Simulation summary

compound  symmetry  system  theory  result  measured
Cu2SiS3  Cmc21  -  SevenNet-l3i5 (machine-learned potential)  volume per atom 17.8 Å3/atom  -
KPN2  Fd-3m  -  MN12-SX  calculated E_gap 3.73 eV  -
Ba2ZrSnO6  Fm-3m  P = 2 GPa  PET-MAD-S 1.6+D3(BJ) (machine-learned potential)  volume per atom 14.2 Å3/atom  -
tetragonal SiS2  I-42d  (001) biaxial strain, ε = +0.8%  DFT (LDA)  calculated E_gap 2.41 eV  -
HgAl2  Fm-3m  on the lattice of AuAl2  LAK  density of states within about 0.2 eV of the Fermi energy 0.191 states/eV per atom; average Fermi velocity 9.522 10⁵ m/s  -
InOF  P21/c  lattice fixed to that of ScOF  vdW-DF-cx  calculated E_gap 1.26 eV  -
LaInGe2  P-3m1  -  MACE-MPA-0 (machine-learned potential)  volume per atom 25.5 Å3/atom  -
zinc blende Si0.5Ge0.5  F-43m  P = 4.5 GPa  PBE0-1/3  calculated direct gap E_g,dir 4.413 eV  -
MgGaAlSeS2Te  P1  (001) biaxial strain, ε = +0.8%  HSE12  calculated E_gap 3.27 eV  -
Sc4HfCu  P4/mmm  -  HISS  calculated E_gap 0.00 eV  -
ordered BaSe0.25S0.5Te0.25  Pmmm  -  WC  calculated direct gap E_g,dir 1.775 eV  -
MgIn2Te4  I4/m  -  PET-OMAD-S (machine-learned potential)  elastic tensor component C44 8.16 GPa; Poisson's ratio (Hill) 0.262; aggregate compressional wave velocity V_P 2.308 km/s; transverse sound velocity v_t of the polycrystalline aggregate 1.310 km/s; Debye temperature (elastic) 134.5 K  -
Pb2CdSnSe4  R3m  ε_[0001] = -1.6%, uniaxial  MACE-MPA-0 (machine-learned potential)  volume per atom 27.7 Å3/atom  -
ordered Cd0.75Zn0.25Se0.25Te0.75  R3m  (10-10) biaxial strain, ε = -1.5%  optB88-vdW  volume per atom 32.8 Å3/atom  -
RhPd2Sn  P4/mmm  -  MACE-MPA-0 (machine-learned potential)  volume per atom 16.3 Å3/atom  -
YCo2Ni2Sn  Cmmm  -  r²SCAN+rVV10  net spin moment 0.69 Bohr magnetons per atom  -
Ge5S3Se2  R-3m  -  PET-MAD-S 1.6 (machine-learned potential)  volume per atom 20.9 Å3/atom  -
RbErTe2  R-3m  -  DFT-PBEsol  volume per atom 35.9 Å3/atom  -
Ta3In  P4/mmm  (100) biaxial strain, ε = -2.4%  rev-vdW-DF2  minimum optical phonon frequency ω_min at the Γ point (imaginary modes negative) 106.1 1/cm  -
ZrMo2C  P63/mmc  -  PET-OMat-S (machine-learned potential)  minimum optical phonon frequency ω_min at the Γ point (imaginary modes negative) 21.78 1/cm  -
NaLa2CsTe4  P2/m  -  vdW-DF3-opt2  calculated E_gap 1.55 eV  -
pyroxene-type BiGaO3  -  (010) biaxial strain, ε = +0.75%  DFT-r2SCAN  lattice constant a 5.472 Å; b-axis lattice constant 5.108 Å; c-axis length 10.04 Å; theoretical density 7.729 g cm⁻³; average nearest-neighbor distance ⟨d_NN⟩ 1.918 Å; shortest Ga nearest-neighbour distance 1.849 Å  BiGaO3 (Pcca): a = 5.416, b = 5.133, c = 9.937 Å (time-of-flight neutron powder diffraction, on the paper's own axes)
MgCd3Hg2Te6  P3m1  ε_[1-100] = +3.6%, uniaxial  MACE-MPA-0 (machine-learned potential)  volume per atom 37.0 Å3/atom  -
ordered Hg0.2Cd0.8Se  R3m  -  DFT-HSE06  calculated direct gap E_g,dir 0.969 eV  -